Computed values

DFT (PBEsol) predicts that CuAuB2S4 (space group P1) has an atomic volume of 16.3 Å^3/atom.

r2SCAN meta-GGA predicts that N1 Ti3 Zn1 (space group R-3m) has an atomic volume of 13.6 Å^3/atom.

PET-MAD-S 1.6+D3(BJ) (machine-learned potential) predicts that Ga2 In1 Se1 Te2 (space group Cm) has an atomic volume of 30.2 Å^3/atom.

r2SCAN meta-GGA gives Au3Al2 (space group Pnma) an atomic volume of 17.7 Å^3/atom.

DFT-LDA gives F1 I1 Rb1 (space group I4/mmm) an atomic volume of 27.6 Å^3/atom.

r2SCAN meta-GGA predicts that Co7 Ti5 (space group P-3m1) (remark: doubtful) has an atomic volume of 12.8 Å^3/atom.

MACE-MPA-0+D3(BJ) (machine-learned potential) gives Hf1 Pt1 S8 Ti1 Zr1 (space group P2/m) an atomic volume of 20.3 Å^3/atom.

r2SCAN meta-GGA predicts that Cu1 S1 Sr1 Te2 Y1 (space group Cmcm) has an atomic volume of 26.6 Å^3/atom.

optPBE-vdW predicts that Nb1 Ru1 (space group P4/mmm) has an atomic volume of 16.1 Å^3/atom. In experiments on it, the volume is 15.88 Å³/atom (diffraction).

r2SCAN+D3(BJ)-ATM predicts that Ag2 Ca1 Mg5 (space group Immm) has an atomic volume of 22.5 Å^3/atom.

DFT (PBEsol) predicts that Cd1 Hg4 S3 Se1 Te1 (space group C222) has an atomic volume of 27.6 Å^3/atom.

SG4 gives Cu1 H1 Li1 P1 S4 (space group P1) an atomic volume of 17.3 Å^3/atom.

N12 predicts that Al1 Fe1 Mn1 (space group P4/nmm) has an atomic volume of 11.3 Å^3/atom.

r2SCAN+D3(BJ) predicts that Hf2 S2 Se1 Te1 (space group Pm) has an atomic volume of 25.4 Å^3/atom.

SevenNet-0 (machine-learned potential) gives weberite-type Ag2Te2O7 an atomic volume of 13.4 Å^3/atom.

DFT (PBEsol) predicts that Ca1 Mg1 O8 W2 (space group I-4) has an atomic volume of 11.8 Å^3/atom.

PET-OMat-S (machine-learned potential) predicts that Ag1 Se2 Y1 (space group P2/m) has an atomic volume of 26.6 Å^3/atom.

r2SCAN meta-GGA predicts that Ir3 Pt1 Si4 Sr4 (space group I-42m) has an atomic volume of 24.7 Å^3/atom.

PET-OMat-S (machine-learned potential) gives Co2 Zn1 Zr2 (space group C2/m) an atomic volume of 15.9 Å^3/atom.

PET-OMat-S (machine-learned potential) gives Fe1 Pt2 (space group P-62m) an atomic volume of 14.4 Å^3/atom.

r2SCAN+D3(BJ) gives Ba1 Ir1 O3 (space group P63mc) an atomic volume of 14.5 Å^3/atom. In experiments on Ba1 Ir1 O3 (Pm-3m), the volume is 13.79 Å³/atom (diffraction).

HSE06 hybrid DFT predicts that Ti2HfIr2CoGa2 (space group P-4m2) (remark: doubtful: it relaxed to a cell whose proportions differ from the given one's by over 8%) has an atomic volume of 14.8 Å^3/atom.

DFT (PBEsol) predicts that Co1 Fe1 Mn1 Ni2 Pd2 Pt5 (space group Pm) has an atomic volume of 13.5 Å^3/atom.

r2SCAN meta-GGA gives Cu1 In1 Te2 (space group I-42d) an atomic volume of 30.3 Å^3/atom. Experimentally, it has a volume of 29.33 Å³/atom (diffraction).